First-principles data

At the the Boltzmann equation for a metal (r²SCAN, scaled by Ziman's formula, with PBEsol's spin-orbit correction) level, ReTa₃ (P4/mmm) (spin-orbit: if heavy) shows a phonon-limited electrical resistivity at 77 K from the Ziman formula of 1.32 uOhm cm.
According to strained cells' stresses (r²SCAN), CdSrO₂ (R3̄m) (temperature: 600, bands: hse06, carriers: holes, doping: 21) has a longitudinal modulus M passed to AMSET of 173 GPa.
At the r2SCAN level, WSc₂C₂N (P6₃/mmc) shows a volume per atom of 11 Å3/atom.
At the AMSET without the carriers' screening of phonons (r²SCAN's bands fitted to HSE06's, with spin-orbit coupling) level, AlSiP3 (Pnma) (temperature: 600, bands: hse06, carriers: electrons, doping: 19) shows an AMSET thermopower at n = 10¹⁹ cm⁻³ and T = 600 K of -291 μV K⁻¹, a peak n-type thermoelectric power factor S²σ at 600 K from AMSET of 21.5 μW/(cm K²), a peak n-type thermoelectric power factor S²σ at 600 K along the most favorable axis, from AMSET of 32.1 μW/(cm K²), an n-type power factor anisotropy at 600 K (AMSET, best-axis peak over worst-axis value at the same doping) of 2.2 and a ZT at optimal n-type doping (T = 600 K, assumed κ_L) of 0.75.
At the r²SCAN+rVV10 level, a (112̄0)-oriented surface of LuTmO₃ (R3̄) shows a surface energy γ of 1.8 J/m2.
According to r2SCAN, TaCu3Po4 (P3m1) (remark: the magnetic order is undecided) has a net magnetization of 0.1 μB per atom.
According to r2SCAN, BeP₂N₄ (I4̄2d) has a calculated E_gap of 4.1 eV.
At the r²SCAN+U level, mcconnellite (CrCuO₂) (temperature: 300) (remark: without scattering by spins) shows a largest principal value of the r2SCAN+U BTE lattice thermal conductivity tensor at room temperature of 75.44 W m-1 K-1, a κ_l,avg (300 K, isotopically pure, BTE, r²SCAN+U) of 69.11 W m-1 K-1, a r2SCAN+U phonon thermal conductivity in the a direction at room temperature from Boltzmann transport theory of 62.76 W m-1 K-1, a lattice thermal conductivity along the b axis at room temperature (BTE, r2SCAN+U) of 62.76 W m-1 K-1 and a phonon thermal conductivity in the c direction at room temperature from the BTE with r2SCAN+U force constants of 75.44 W m-1 K-1. Experimentally, it has a thermal conductivity of 5.5 W/(m K) (polycrystal, 300 K).